DFT-LDA predicts that a F substitutional on Cl (site 1 of 2) in Rb₄HCl₃ (P4/mmm, no. 123) (substitution level 1/12) has a calculated widest gap near the Fermi level of 2.931 eV and a calculated gap between filled and empty levels of 2.931 eV. PBE+D4 predicts that a Te substitutional on S in GaIn₃Se₃S (P3m1, no. 156) (substitution level 1/4) has a calculated widest gap near the Fermi level of 0.462 eV and a calculated gap between filled and empty levels of 0.462 eV. HSEsol gives a neutral missing O atom (site 3 of 6) in cadmium hafnate (Cm, no. 8) (periodic cell with 30 atoms) (remark: doubtful) a calculated widest gap near the Fermi level of 1.842 eV. DFT-LDA predicts that neutral interstitial O in Zr₂HfS₆ (P-3m1, no. 164) (periodic cell with 36 atoms) has a calculated widest gap near the Fermi level of 0.568 eV and a calculated gap between filled and empty levels of 0.568 eV. HSE06 hybrid DFT predicts that Al substituting for Si (6-fold site) in SnGe3Si2N8 (R3m) (1 in 4) has a calculated widest gap near the Fermi level of 2.962 eV, a calculated gap between filled and empty levels of 0.000 eV and a largest spin moment on one atom of 0.096 μB. HSE06@PBE gives a neutral missing O atom (site 1 of 6) in Zn₂CdMg₃O₆ (P1, no. 1) (periodic cell with 24 atoms) a calculated widest gap near the Fermi level of 1.789 eV and a calculated gap between filled and empty levels of 1.789 eV. HSE06@PBE predicts that neutral interstitial H in GeSiC₂ (P3m1, no. 156) (periodic cell with 36 atoms) has a calculated widest gap near the Fermi level of 2.117 eV, a net spin moment of the cell of 1 μB and a largest spin moment on one atom of 0.143 μB. HSE06@PBE gives a neutral Ge-on-Si antisite (site 3 of 4) in GeSi₂N₄ (Pm, no. 6) (periodic cell with 28 atoms) a calculated widest gap near the Fermi level of 5.165 eV and a calculated gap between filled and empty levels of 5.165 eV. Experimentally, undoped GeSe2 (amorphous) has an optical gap of 2.2 eV (optical absorption). revTPSS predicts that a Ga substitutional on Ge (site 1 of 2) in germanium(IV) selenide (Fdd2, no. 43) (substitution level 1/12) has a calculated widest gap near the Fermi level of 1.493 eV and a calculated gap between filled and empty levels of 0.000 eV. r2SCAN meta-GGA predicts that a neutral missing O atom in TiPbBa₂O₆ (Fm-3m, no. 225) (periodic cell with 30 atoms) has a calculated widest gap near the Fermi level of 0.981 eV and a calculated gap between filled and empty levels of 0.981 eV. When undoped Si3N4 (amorphous) is measured, the band gap is 5.0 eV (stoichiometric). HSE06@PBE gives a C substitutional on N (site 1 of 2) in beta-trisilicon tetranitride (substitution level 1/16) a calculated widest gap near the Fermi level of 2.427 eV, a calculated gap between filled and empty levels of 1.716 eV, a net spin moment of the cell of 1 μB and a largest spin moment on one atom of 0.228 μB. HSE06@PBE gives Ga substituting for Mg in perovskite KMgF3 (Pm-3m) (1 in 8) a calculated widest gap near the Fermi level of 5.971 eV, a calculated gap between filled and empty levels of 1.420 eV, a net spin moment of the cell of 1 μB and a largest spin moment on one atom of 0.404 μB. GGA-PBEsol predicts that HfBaO₂S (P4mm, no. 99) has a calculated widest gap near the Fermi level of 2.862 eV and a calculated gap between filled and empty levels of 2.862 eV. r2SCAN meta-GGA predicts that Ti₃HfO₈ (Cm, no. 8) has a calculated widest gap near the Fermi level of 2.704 eV and a calculated gap between filled and empty levels of 2.704 eV. r2SCAN meta-GGA gives SiGeN₂O (P2₁, no. 4) a calculated widest gap near the Fermi level of 4.372 eV and a calculated gap between filled and empty levels of 4.372 eV. GGA-PBE gives cubic perovskite KMnF3 (Pm-3m) (remark: not the ground state; doubtful) a calculated widest gap near the Fermi level of 1.171 eV and a calculated gap between filled and empty levels of 1.171 eV. In the lab, Pb0.5Sr0.5TiO3 (alloy) shows an optical gap of 3.55 eV (film). HSE06 hybrid DFT predicts that a neutral missing Ti atom in Ti₂PbSrO₆ (Pmm2, no. 25) (periodic cell with 30 atoms) (remark: doubtful: the moment doesn't fit the electron count, so bands are partly filled on this k-mesh) has a calculated widest gap near the Fermi level of 1.857 eV, a calculated gap between filled and empty levels of 0.000 eV, a net spin moment of the cell of 1 μB and a largest spin moment on one atom of 0.520 μB. Experiment gives Mg0.5Zn0.5O (alloy) a band gap of 4.5 eV (film, metastable solid solution). HSE06@PBE gives a neutral missing O atom in ZnMgO₂ (P-4m2, no. 115) (periodic cell with 32 atoms) a calculated widest gap near the Fermi level of 3.197 eV and a calculated gap between filled and empty levels of 3.197 eV. GGA-PBEsol predicts that a C substitutional on N in InScN₂ (R-3m, no. 166) (substitution level 1/14) (remark: doubtful: the moment doesn't fit the electron count, so bands are partly filled on this k-mesh) has a calculated widest gap near the Fermi level of 1.615 eV and a calculated gap between filled and empty levels of 0.000 eV. PW91 gives neutral interstitial In in InCsO₂ (P6₃/mmc, no. 194) (periodic cell with 32 atoms) a calculated widest gap near the Fermi level of 0.782 eV and a calculated gap between filled and empty levels of 0.000 eV. Experiment gives MnGa2S4 (I-4) a band gap of 3.47 eV (single crystal, in the basal plane, spectroscopic ellipsometry). mBJ gives manganese gallium sulfide (I-4, no. 82) a calculated widest gap near the Fermi level of 2.226 eV and a calculated gap between filled and empty levels of 2.226 eV. HSE06@PBE predicts that a Bi substitutional on Sn in Zr₂SnBaO₆ (Pmm2, no. 25) (substitution level 1/4) has a calculated widest gap near the Fermi level of 2.430 eV, a calculated gap between filled and empty levels of 0.948 eV, a net spin moment of the cell of 1 μB and a largest spin moment on one atom of 0.259 μB. As measured, BaTiO3 (P4mm) has a band gap of 3.3 eV (n-type). GGA-PBEsol gives BaTiO3 (Pm) (under -1% of biaxial strain in the (001) plane) a calculated widest gap near the Fermi level of 1.788 eV and a calculated gap between filled and empty levels of 1.788 eV. HSEsol gives ThHfSi₂O₈ (I-4m2, no. 119) a calculated widest gap near the Fermi level of 6.447 eV and a calculated gap between filled and empty levels of 6.447 eV.